Simulation summary

With r2SCAN, we obtain for hexagonal Fe5Si3 (11-22) (space group P63/mcm) a work function of 4.61 eV.
With r2SCAN, we obtain for orthorhombic Co3CuY4 (space group Pmm2) an enthalpy of formation of -0.09 eV atom⁻¹.
Calculations on tetragonal HgMg3Te4 (space group I-42m) with r2SCAN yield an enthalpy of formation of -0.84 eV atom⁻¹.
With r2SCAN+U, we obtain for rhombohedral Mg4O5V (space group R-3m) a largest atomic magnetic moment of 2.17 μB, a volume magnetization μ_0M of 0.00 T and an energy by which FM order is favored over the best competing order of -284 meV per magnetic atom.
With r2SCAN+U, we obtain for Cr2F5 (space group C2/c) a largest atomic magnetic moment of 3.06 μB, a volume magnetization μ_0M of 0.00 T and an energy by which FM order is favored over the best competing order of -9 meV per magnetic atom. Experiment gives Cr2F5 (C2/c) an ordered moment of 2.66 μB (for Cr, 2 K, neutron powder diffraction).
With r2SCAN+rVV10, we obtain for rhombohedral AgF6Ta (01-12) (space group R-3) an ionization potential (IP) of 7.47 eV.
With r2SCAN, we obtain for orthorhombic BiCa2MnO6 (110) (space group Cmc21) a γ_surf of 0.70 J m-2.
Calculations on rhombohedral F6IrK (space group R-3) with r2SCAN yield a largest atomic magnetic moment of 0.90 μB, a volume magnetization μ_0M of 0.00 T and an energy by which FM order is favored over the best competing order of -2 meV per magnetic atom.
With HSE06, we obtain for monoclinic AgLiO2 (space group P21/c) a computed E_g of 2.17 eV.
Calculations on tetragonal CoGa2 (space group P4/mmm) with PBEsol+DMFT at 600 K with a fixed double counting, paramagnetic yield a paramagnetic DMFT band gap of 0.0 eV, a DFT+DMFT mass enhancement factor of 1.27, a coefficient of the T-linear electronic heat capacity per formula unit in DMFT of 4.8 mJ/(mol K²), a maximum DMFT instantaneous local moment √⟨m_z²⟩ of 1.37 μB and a largest dynamically screened local magnetic moment along a single axis in the paramagnetic phase (DMFT) of 0.13 μB.
With r2SCAN, we obtain for hexagonal As7Cu9La2Mn3 (11-21) (space group P-6) a γ_surf of 0.95 J m-2.
Calculations on tetragonal Co2Si2Y (space group I4/mmm) with r2SCAN yield a shear modulus μ of 109 GPa.
Calculations on Sc2Ni21B6 (space group Fm-3m) with r2SCAN yield a magnetization M of 0.04 μB/atom.
Calculations on the (001) surface of NbCuSi (space group P4/nmm) with r2SCAN yield a γ_surf of 2.17 J m-2.
With HSE06, we obtain for orthorhombic GeKNO (space group Pca21) a computed E_g of 4.47 eV.
With r2SCAN, we obtain for monoclinic Al2Si4Ta3 (130) (space group C2) a γ_surf of 2.27 J m-2.